First-principles data

| Crystal | Symmetry | Case | experiment | Method | Remark | Result |
|---|---|---|---|---|---|---|
| Lu2Ti2O7 | C2/m, monoclinic | - | - | PET-OMat-S (machine-learned potential) | - | volume 14 Å³ per atom |
| Cd3HgZn2Te5Se | Cm | - | - | DFT-PBEsol | - | electron effective mass 0.04 electron masses |
| K2Na2SiO4 | C2/m, monoclinic | - | - | SevenNet-l3i5+D3(BJ) (machine-learned potential) | - | formation energy -1.7 eV per atom |
| LaIn2O4I | P4/mmm, tetragonal | - | - | DFT (r2SCAN) | - | electron effective mass 0.14 electron masses |
| Zr6CSb | R-3, rhombohedral | lattice fixed to that of Ti6CSb | - | DFT (r2SCAN) | - | mean distance to the nearest neighbour 2.241 Å; mean distance from the Zr site to its first shell of neighbours 2.147 Å |
| ordered YIn1.5Ga1.5As4 | P3m1, trigonal | - | - | hybrid DFT (HSE06) | - | calculated band gap 0.6 eV |
| KC2O2 | C2/m, monoclinic | - | - | DD-PBE0 | - | calculated band gap 6.1 eV |
| Cu2HgPbS2Te2 | Fmm2, orthorhombic | - | - | DFT (r2SCAN) | - | volume 27 Å³ per atom |
| TlMgInI2Br4 | C2, monoclinic | - | - | hybrid DFT (HSE06) | - | calculated smallest direct gap 3.250 eV; hole mass (harmonic mean over directions) 0.839 m_e |
| MgHfIrGa | F-43m, cubic | - | - | PBEsol+D3(BJ)-ATM | doubtful | mean electronic relative permittivity 18.51; long-wavelength refractive index (mean over directions) 4.302 |
| ordered ZrSSe0.5Te0.5 | P3m1, trigonal | - | - | DFT (r2SCAN) | doubtful: it includes the strain energy of another functional's geometry | formation energy -1.6 eV per atom |
| CsK2Tl3I6 | Cm | - | - | DFT (r2SCAN) | - | mean electronic relative permittivity 3.624; long-wavelength refractive index (mean over directions) 1.904 |
| B3 AlP | - | +1.2% axial strain in the [111] direction | - | DFT (r2SCAN) | - | energy relative to the unstrained cell 1.475 meV/atom; uniaxial stress, positive in tension 1.924 GPa |
| K2NaZnF6 | I4/m, tetragonal | - | - | DFT (r2SCAN) | doubtful | formation energy -2.6 eV per atom |
| PbGeTe3 | P-31m, trigonal | - | - | DFT (LDA) | - | formation energy -0.1 eV per atom |
| TiP-type ZrAs | P63/mmc | +1.8% shear strain between [11-20] and [0001] | unstrained ZrAs (P63/mmc): resistivity 393 μΩ cm (powder, 300 K, four-lead) | DFT (r2SCAN) | - | phonon-limited resistivity at 300 K 37 μΩ cm |
| MgTe | C2/m, monoclinic | - | MgTe (P63mc): volume 32.42 Å³/atom (diffraction) | r2SCAN+D3(BJ) | - | volume 33 Å³ per atom |
| Sn2TiS2Se4 | P-3m1, trigonal | (0001) biaxial strain, ε = +3% | - | r2SCAN+D3(BJ) | - | lattice constant a 3.812 Å; lattice constant c 17.76 Å; density 4.942 g/cm³; mean distance to the nearest neighbour 2.644 Å; shortest distance from Se to its first shell of neighbours 2.707 Å; longest distance from Se to its first shell of neighbours 2.708 Å |
| InAlSe3 | Cc, monoclinic | - | - | PET-OMat-S (machine-learned potential) | - | volume 29 Å³ per atom |
| Sc2PdCu | P4/mmm | - | - | DFT (r2SCAN) | - | lowest optical phonon at the zone centre (negative if imaginary) 107.8 cm⁻¹ |
| Cd2MgS2Te | Imm2, orthorhombic | - | - | DFT (r2SCAN) | doubtful | hole mass (harmonic mean over directions) 0.597 m_e |
| Ti2PtAl3 | R-3m, rhombohedral | - | - | DFT-PBEsol | - | density of states within about 0.2 eV of the Fermi level 0.948 states/eV per atom; shear modulus (Hill average) 95.72 GPa; Young's modulus (Hill average) 236.2 GPa; elastic constant C11 260.1 GPa; elastic constant C12 70.30 GPa; elastic constant C13 92.42 GPa |
| Al2Se5 | I4/m | - | - | DFT (r2SCAN) | - | elastic Debye temperature 266.3 K |
| La3CuN3 | P4/mmm, tetragonal | - | - | hybrid DFT (HSE06) | - | density of states within about 0.2 eV of the Fermi level 0.181 states/eV per atom |